First-principles data

[MS2] L11 PtPd, -3% biaxial strain in the (0001) plane: computed band-gap energy = 0.00 eV
[rVV10] CdI2 (R-3m, No. 166): average volume per atom = 36.5 A^3/atom [observed: CdI2 (P3m1): volume 35.47 Å³/atom (diffraction)]
[DFT-PBE] AuSbS2 (C2/m, No. 12), at 4 GPa: cell length a = 6.952 angstrom, unit-cell parameter b = 3.857 angstrom, length of lattice vector c = 7.337 angstrom, ρ_calc = 7.821 g/cm3, nearest-neighbor distance averaged over all atoms = 2.619 angstrom, d_min(S–first shell) = 2.571 angstrom
[Stillinger-Weber (force field)] Cd2Hg3ZnTe6 (P3m1), P3m1 order with 10% unlike pairs: average volume per atom = 32.8 A^3/atom
[DFT-PBEsol] BeGeSb2 (P3m1, No. 156): enthalpy of formation = 0.12 eV atom⁻¹
[PBE0] Bi3SbS6 (R3m, No. 160): computed band-gap energy = 1.50 eV
[DFT-PBE] wurtzite AlSb (P63mc), +2.4% biaxial strain in the (11-20) plane: average volume per atom = 31.3 A^3/atom [observed: unstrained AlSb (F-43m): volume 28.86 Å³/atom (diffraction)]
[rev-vdW-DF2] NbPBr (P-6m2, No. 187), +1.5% biaxial strain in the (0001) plane (remark: doubtful): mean density of states in a window of roughly ±0.2 eV centred on EF = 0.431 states/eV per atom
[PET-OMAD-S (machine-learned potential)] ZrTa3Nb4N8 (P3m1, No. 156): Voigt–Reuss–Hill shear modulus = 166.1 GPa, VRH Young's modulus = 418.8 GPa, elastic constant C11 = 500.1 GPa, elastic constant C12 = 190.2 GPa, elastic constant C13 = 182.5 GPa, elastic constant C33 = 513.0 GPa
[DFT-PBEsol] NaSi2 (P4132, No. 213): lowest zone-centre optic mode frequency (negative when imaginary) = 63.58 cm-1
[PBE+U] Cs2RbMnO3 (P212121, No. 19): net magnetic moment μ = 0.00 μB/atom
[optB88-vdW] VTaSe4 (Cmmm, No. 65): mean density of states in a window of roughly ±0.2 eV centred on EF = 0.712 states/eV per atom, spin polarisation near the Fermi level = 71.69 %, largest local spin magnetic moment μ_spin = 1.631 Bohr magnetons
[PET-OMat-S (machine-learned potential)] PbCdSSe (P63mc), -1.5% uniaxial strain along [0001]: strain energy Es = 1.192 meV per atom, uniaxial stress (tension positive) = -0.855 GPa
[DFT-PBEsol] InAl (Pm-3m), on the lattice of InSn: nearest-neighbor distance averaged over all atoms = 3.229 angstrom, mean distance between the aluminum site and the 8 closest atoms = 3.229 angstrom
[DFT (LDA)] Fe3CoPt3Ni5 (Pmm2): mean density of states in a window of roughly ±0.4 eV centred on EF = 0.959 states/eV per atom, spin polarisation near the Fermi level = -44.85 %, largest local spin magnetic moment μ_spin = 2.821 Bohr magnetons
[MACE-MPA-0 (machine-learned potential)] Mg2WGeO6 (R3) (remark: without LO-TO splitting): highest phonon wavenumber at q = 0 (without LO–TO splitting) = 780 cm-1